Calculated properties

## cubic NiMnFe$_2$ (space group Fm-3m)
SevenNet-l3i5 (machine-learned potential) results
volume: 11 Å³/atom

## monoclinic In$_2$AlCu$_3$Rh$_6$ (space group C2/m)
DFT-PBEsol results
volume: 14 Å³/atom

## orthorhombic SnHfBa$_2$S$_6$ (space group Pmn2$_1$)
SevenNet-l3i5 (machine-learned potential) results
volume: 26 Å³/atom

## rocksaline MoMgN$_2$, under uniaxial strain of -0.5% in the [11-20] direction
DFT (LDA) results
volume: 9 Å³/atom
experiment: unstrained MoMgN2 (P63/mmc): volume 9.68 Å³/atom (298 K, diffraction)

## rhombohedral TiSe$_2$ (titanium diselenide) (space group R-3m)
rev-vdW-DF2 results
volume: 22 Å³/atom
experiment: TiSe2 (P-3m1): volume 21.60 Å³/atom (diffraction)

## trigonal Zn$_3$SrBa$_3$Cl$_{14}$ (space group P31m)
DFT-PBEsol results
volume: 25 Å³/atom

## cubic Sn$_4$In$_4$SbP$_3$ (space group P-43m)
AM05 results
volume: 28 Å³/atom

## monoclinic Nb$_3$Ta$_8$ (space group C2/m), -2% isotropic strain within the (001) plane
SevenNet-l3i5 (machine-learned potential) results
volume: 18 Å³/atom

## monoclinic CsAsF$_4$ (cesium tetrafluoroarsenate(III)) (space group C2)
DFT (LDA) results
remark: doubtful: it relaxed to a cell whose proportions differ from the given one's by over 8%
volume: 19 Å³/atom
experiment: CsAsF4 (P21): volume 21.10 Å³/atom (diffraction)

## CaMgTa4O10 (space group Amm2)
DFT-HSE06 results
volume: 15 Å³/atom

## CuAuSn (space group R-3m)
PET-OMat-S (machine-learned potential) results
volume: 20 Å³/atom

## orthorhombic ZnAg$_2$Au$_3$ (space group Cmmm), under uniaxial strain of -0.5% in the [100] direction
PET-MAD-S 1.6 (machine-learned potential) results
volume: 17 Å³/atom

## tetragonal SrTiO3 (space group I4/mcm), at 3 GPa
MACE-MPA-0 (machine-learned potential) results
volume: 12 Å³/atom
experiment: SrTiO3 (I4/mcm) at ambient pressure: volume 11.84 Å³/atom (diffraction)

## tetragonal MnGe$_4$Te$_5$ (space group I4)
DFT-r2SCAN results
remark: not the ground state
volume: 27 Å³/atom

## Cs2TiI6 (space group Fm-3m)
r2SCAN+D3(BJ)-ATM results
volume: 42 Å³/atom

## rhombohedral In$_5$Ga$_2$As$_2$Sb$_5$ (space group R3m), external pressure of 1 GPa
DFT-PBEsol results
volume: 30 Å³/atom

## monoclinic Ge$_3$Si$_4$C$_3$ (space group Cm), external pressure of 4 GPa
DFT-HSE06 results
volume: 14 Å³/atom

## monoclinic NaSeO$_2$F (space group P2$_1$/m)
SevenNet-0 (machine-learned potential) results
volume: 16 Å³/atom

## Cu3N (space group Pm-3m), +1.6% biaxial strain in the (110) plane
DFT-r2SCAN results
volume: 14 Å³/atom
experiment: unstrained Cu3N (Pm-3m): volume 13.87 Å³/atom (diffraction)

## trigonal HgCd$_5$Se$_3$Te$_3$ (space group P3m1)
DFT-PBEsol results
volume: 31 Å³/atom

## tetragonal Sn$_3$Hg$_5$ (space group P4/mmm)
DFT-r2SCAN results
volume: 25 Å³/atom

## Pt7Ag (space group Fm-3m)
DFT-HSE06 results
volume: 15 Å³/atom

## trigonal Sn$_3$TiSSe$_7$ (space group P3m1)
r2SCAN+D3(BJ) results
volume: 25 Å³/atom

## tetragonal Ag$_2$AuMg$_3$ (space group P4/mmm)
SevenNet-0 (machine-learned potential) results
volume: 18 Å³/atom

## hexagonal ZnAu$_5$ (space group P-62m)
DFT-PBEsol results
volume: 17 Å³/atom

## monoclinic Ti$_{10}$B$_5$CSi$_4$ (space group Pm), under uniaxial strain of +1% in the [100] direction
DFT-r2SCAN results
volume: 13 Å³/atom

## thortveitite-type magnesium pyroarsenate (space group C2/m)
DFT-PBEsol results
volume: 12 Å³/atom
experiment: volume 11.77 Å³/atom (diffraction)

## monoclinic C$_{10}$Br$_8$ (space group P2$_1$/c)
rVV10 results
volume: 21 Å³/atom
experiment: C10Br8 (Pbcn): volume 20.44 Å³/atom (100 K, diffraction)

## Bi2Sb2STe5 (space group R3m), +2% uniaxial strain along [11-20]
r2SCAN+D3(BJ) results
volume: 32 Å³/atom

## orthorhombic NiHfSi$_3$ (space group Cmmm)
DFT-HSE06 results
volume: 15 Å³/atom

## orthorhombic Pd$_2$V (space group Immm), -2% isotropic strain within the (010) plane
MEAM (force field) results
volume: 14 Å³/atom
experiment: unstrained Pd2V (Immm): volume 14.18 Å³/atom (diffraction)

## rhombohedral Mo$_2$W$_3$Ta$_2$ (space group R-3m), +1% isotropic strain within the (0001) plane
DFT-r2SCAN results
volume: 16 Å³/atom